Compound, Symmetry, System, Functional, Remark, Result, experiment
IBr₃, P-1, under 2 GPa pressure, DD-r2SCANH, -, calculated smallest direct gap 2.034 eV, -
La5Ge4, C2/m, -, PET-OMAD-S (machine-learned potential), -, shear modulus (Hill average) 25.44 GPa; Young's modulus (Hill average) 65.74 GPa; Poisson's ratio (Hill average) 0.292; longitudinal speed of sound in a polycrystal 3.575 km/s; transverse speed of sound in a polycrystal 1.938 km/s; elastic Debye temperature 215.1 K, -
Pt₆Ni₅Si, Cmmm, -, PBEsol, -, formation energy -0.23 eV/atom, -
Ag₂MnGeSe₄, I-42m, -, PBEsol, -, transverse speed of sound in a polycrystal 1.584 km/s; elastic Debye temperature 183.4 K, -
C8H6N2O2S4, P-1, at 1.5 GPa, HSEsol, -, mean electron effective mass 0.84 m_e, -
C₄H₈N₂O₄, C2/m, under 6 GPa pressure, MN12-SX, -, calculated band gap 4.61 eV, -
Hf₃Ta₂AlC₂, P3m1, -, PET-OMat-S (machine-learned potential), doubtful: the cell is unstable against strain in DFT, shear modulus (Hill average) 67.09 GPa; Young's modulus (Hill average) 174.7 GPa; elastic constant C11 255.3 GPa; elastic constant C12 101.9 GPa; elastic constant C13 85.92 GPa; elastic constant C33 266.7 GPa, -
monoclinic gallium(III) sulfide, -, -, PBEsol, -, volume 21.6 Å³/atom, "volume = 21.34 Å³/atom (294 K, diffraction)"
LaAlP₂O₆, R-3m, -, HSE06, -, calculated band gap 4.25 eV, -
NiCo₃Si₈, Cmmm, (001) in-plane biaxial strain of -0.8%, r²SCAN, -, "density of states within about 0.4 eV of the Fermi level 0.262 states/eV per atom; energy relative to the unstrained cell 1.799 meV/atom; mean in-plane stress, positive in tension -2.795 GPa", -
Pd2CuSn4, R-3m, +3% biaxial strain in the (11-20) plane, r²SCAN, -, "density of states within about 0.2 eV of the Fermi level 0.367 states/eV per atom; energy relative to the unstrained cell 11.94 meV/atom; mean in-plane stress, positive in tension 2.837 GPa", -
CuP2CrSe6, C2, -, r²SCAN, -, net magnetic moment 0.30 μB/atom, -